| Crystal | Space group | Functional | Volume [Å³ per atom] | experiment |
|---|---|---|---|---|
| Ba₂S₄Ti | Pnma | DFT (r2SCAN) | 27.9 | volume 27.27 Å³/atom (diffraction) |
| In₂P₂Sr | P6₃/mmc | r2SCAN+rVV10 | 26.1 | volume 25.86 Å³/atom (90 K, diffraction) |
| chalcopyrite silver gallium disulfide | I-42d | r2SCAN+rVV10 | 21.2 | volume 21.15 Å³/atom (diffraction) |
| HfNbO4 | I41md | DFT (r2SCAN) | 12.3 | - |
| Cd₄MnTe₅ | I-4 | DFT (r2SCAN) | 34.5 | - |
| Ba2MoO4 | I4/mmm | DFT (r2SCAN) | 15.7 | - |
| Ag₁₅Na₂Sr₂ | R-3m | DFT (r2SCAN) | 20.5 | - |
| HInTi₃ | Pm-3m | DFT (r2SCAN) | 14.6 | - |
| Br₂GeNd₂ | P-3m1 | r2SCAN+rVV10 | 31.4 | - |
| Li4YGe2 | P42/mnm | DFT (r2SCAN) | 17.6 | - |
| PdSiTa | Pnma | DFT (r2SCAN) | 14.9 | - |
| BiSSbTe₂ | R3m | DFT (r2SCAN) | 32.2 | - |